Simulation summary

At the r²SCAN+rVV10 level, GaN (P6₃/mmc) (at 1.5 GPa) shows a volume of 14.5 Å³ per atom. In experiments on GaN (P63mc) at ambient pressure, the volume is 11.52 Å³/atom (diffraction).

According to DFT (PBEsol), In₂AlN₂As (P3m1) (remark: without LO-TO splitting) has a top optical phonon of 743 cm⁻¹.

According to DFT (PBE), PbGe4STe4 (R3m) has a hole mass (harmonic mean over directions) of 0.260 m_e.

At the DFT (PBEsol) level, Al₄PAs₃ (Pmm2) (+2.25% biaxial strain in the (001) plane, other dimensions held) shows a hole mass (harmonic mean over directions) of 0.236 m_e, an energy relative to the unstrained cell of 11.32 meV/atom and a mean in-plane stress, positive in tension of 3.486 GPa.

According to PBE+U, Sr₃MnNiO₆ (C2/c) has a largest spin moment on one atom of 3.850 μB.

At the PET-OMat-S (machine-learned potential) level, Rb₂SrPbBr₆ (P2₁/c) shows a lowest optical phonon at the zone centre (negative if imaginary) of 15.95 cm⁻¹.

According to HSE06@PBE, Ge₃Si₃N₈ (C2) has a computed smallest direct gap of 4.651 eV.

According to vdW-DF, L10 CoPd (-1% biaxial strain in the (001) plane) has a net moment of 1.07 μB per atom. Experiment gives unstrained CoPd (alloy, Fm-3m) a saturation moment per atom of 1.165 μB (magnetic induction).